First-principles data

triclinic In<sub>17</sub>CrMo<sub>3</sub>O<sub>36</sub> (P1, No. 1) by r²SCAN → bulk modulus 167 GPa
monoclinic Zn<sub>2</sub>Sb<sub>2</sub>O<sub>7</sub> (C2/c, No. 15) by HSE → calculated band gap 3.4 eV
orthorhombic TiMnB<sub>3</sub> (Cmcm, No. 63) by r²SCAN → bulk modulus 240 GPa
BiAl7Si16O42(O2)3 (P1) by r²SCAN → electronic permittivity by r2SCAN 2.54
rhombohedral SmBi<sub>3</sub>O<sub>6</sub> (R3, No. 146) by HSE (remark: 4f levels left out) → calculated band gap 3.4 eV
orthorhombic calcium selenogallate (Cccm, No. 66) by HSE → calculated least direct gap 2.85 eV, calculated band gap with spin-orbit coupling 2.66 eV
tetragonal SrLaBi(001) slab (I4/mmm, No. 139) by r²SCAN+rVV10 → surface energy 0.5 J/m²
tetragonal Ag<sub>2</sub>BeSiS<sub>4</sub> (I-4, No. 82) by r²SCAN+rVV10, harmonic → lowest optical phonon at Γ (negative if imaginary) by r2SCAN 36 cm⁻¹, highest phonon at Γ without the LO shift by r2SCAN 531 cm⁻¹, lowest phonon among the waves that double the cell (negative if imaginary) by r2SCAN 34 cm⁻¹, most imaginary phonon (negative, or 0 if there is none) by r2SCAN 0 cm⁻¹, top of the phonon spectrum by r2SCAN 577 cm⁻¹, mean phonon frequency by r2SCAN 262 cm⁻¹
rhombohedral SbAsTeSe<sub>2</sub> (R3m, No. 160) by r²SCAN+D4 → density 5.93 g/cm³, energy above competing phases 9 meV/atom
monoclinic SnSe<sub>3</sub> (P2<sub>1</sub>/m, No. 11) by rev-vdW-DF2 → density 5.34 g/cm³, energy above competing phases 79 meV/atom, states at Fermi level 0.10 per eV per atom
Cs3InO3 (C2/m) by r²SCAN → net moment 0.0 μB per atom
trigonal diniobium carbide(01-13) slab (P-3m1, No. 164) by r²SCAN+rVV10 → surface energy 3.1 J/m²
BeCdGe2As4 (I-4), interstitial Cl by r²SCAN, against HSE06's band edges → defect's donor level, below the conduction-band bottom 0.48 eV, defect's deepest level, from the nearer band edge 0.48 eV
Mg2Rh3Si (Cmmm) by r²SCAN → bulk modulus 157 GPa
trigonal K<sub>3</sub>Tl(TeO<sub>3</sub>)<sub>2</sub> (P-3, No. 147) by HSE → net moment 0.0 μB per atom
tetragonal BaMgO<sub>2</sub> (P4/mmm, No. 123) by HSE → calculated band gap 1.4 eV
Ti<sub>2</sub>SiC MAX phase, Te at infinite dilution by r²SCAN → heat of solution of Te on C's site 5.25 eV, heat of solution of Te on C's site at saturation 5.97 eV, change of volume by one atom of Te on C's site 23.0 Å³
CaFe2O4-type strontium yttrium oxide by r²SCAN → volume 15 Å³ per atom [experimental value: volume = 14.58 Å³/atom (diffraction)]
tetragonal MgHgTe<sub>2</sub> (I-42d, No. 122) by r²SCAN → energy of formation -0.6 eV per atom
hexagonal Sc<sub>5</sub>Si<sub>3</sub> (P6<sub>3</sub>/mcm, No. 193) by r²SCAN → energy of formation -0.8 eV per atom [experimental value: formation enthalpy = -719.1 kJ/mol (solute-solvent drop calorimetry at 1473 K)]
monoclinic Pd<sub>8</sub>AuBi<sub>2</sub> (C2/m, No. 12) by r²SCAN+rVV10 → net moment 0.0 μB per atom
hexagonal NbAl<sub>2</sub> (P6<sub>3</sub>/mmc, No. 194) by r²SCAN → bulk modulus 151 GPa
SrSiF6 (R-3m), (11-20) surface by HSE06, as a correction to r²SCAN+rVV10 → ionisation energy by HSE06 10.79 eV, electron affinity by HSE06 at the most stable face 0.60 eV
orthorhombic Nb<sub>3</sub>C(010) slab (Pmmn, No. 59) by r²SCAN (remark: on (010), with the saddle 0.98 eV below the gas) → barrier to splitting gaseous H2O in r2SCAN 0.00 eV